Computed values

Measurements on TbVO4 (I41/amd) find a C66 of 13.1 GPa. Within DFT (LDA), zircon terbium orthovanadate is found to have an elastic stiffness coefficient c33 of 350 GPa, an elastic stiffness coefficient c44 of 46.8 GPa and an elastic stiffness coefficient c66 of 15.6 GPa.

In the lab, CaWO4 (I41/a) shows a C33 of 128 GPa (single crystal, 293 K), a C44 of 34 GPa (single crystal, 293 K) and a C66 of 44.9 GPa (single crystal, 293 K). Within HSE06+D3, tetragonal calcium wolframate is found to have an elastic stiffness coefficient c33 of 137 GPa, an elastic stiffness coefficient c44 of 34.1 GPa and an elastic stiffness coefficient c66 of 41.6 GPa.

Zr2SnC MAX phase [P63/mmc] was studied in r2SCAN+rVV10, where its elastic stiffness coefficient c33 equals 253 GPa, its elastic stiffness coefficient c44 equals 99.2 GPa and its elastic stiffness coefficient c66 equals 88.0 GPa.

KAl3(SO4)2(OH)6 [R-3m] was studied in rev-vdW-DF2, where its elastic stiffness coefficient c33 equals 74.5 GPa, its elastic stiffness coefficient c44 equals 46.8 GPa and its elastic stiffness coefficient c66 equals 69.3 GPa.

jadarite NaLiHSiB3O8 was studied in vdW-DF-cx, where its elastic stiffness coefficient c33 equals 123 GPa, its elastic stiffness coefficient c44 equals 33.3 GPa and its elastic stiffness coefficient c66 equals 29.4 GPa.

Within r2SCAN+rVV10, rhombohedral praseodymium orthoaluminate is found to have an elastic stiffness coefficient c33 of 440 GPa, an elastic stiffness coefficient c44 of 132 GPa and an elastic stiffness coefficient c66 of 115 GPa.

gadolinium calcium oxoborate (Ca4GdO(BO3)3) [Cm] was studied in PBE0, where its elastic stiffness coefficient c33 equals 166 GPa, its elastic stiffness coefficient c44 equals 31.9 GPa and its elastic stiffness coefficient c66 equals 53.4 GPa.

Experiment gives Tb (P63/mmc) a C33 of 74.4 GPa (single crystal) and a C44 of 21.8 GPa (single crystal). Within DFT (LDA), alpha-elemental terbium is found to have an elastic stiffness coefficient c33 of 85.7 GPa, an elastic stiffness coefficient c44 of 20.9 GPa and an elastic stiffness coefficient c66 of 27.2 GPa.

niobium tin carbide MAX phase [P63/mmc] was studied in vdW-DF2, where its elastic stiffness coefficient c33 equals 198 GPa, its elastic stiffness coefficient c44 equals 75.2 GPa and its elastic stiffness coefficient c66 equals 59.1 GPa.

reedmergnerite (NaSi3BO8) was studied in BEEF-vdW, where its elastic stiffness coefficient c33 equals 119 GPa, its elastic stiffness coefficient c44 equals 58.9 GPa and its elastic stiffness coefficient c66 equals 37.9 GPa.

Measurements on BAs (F-43m) find a C44 of 149 GPa (zinc blende, single crystal, 300 K, picosecond ultrasonics with literature bulk modulus). cubic boron monoarsenide [F-43m] was studied in r2SCAN+D3, where its elastic stiffness coefficient c33 equals 295 GPa, its elastic stiffness coefficient c44 equals 161 GPa and its elastic stiffness coefficient c66 equals 161 GPa.

helvine (Be3Mn4Si3O12S) was studied in B3LYP, where its elastic stiffness coefficient c33 equals 173 GPa, its elastic stiffness coefficient c44 equals 57.9 GPa and its elastic stiffness coefficient c66 equals 57.9 GPa.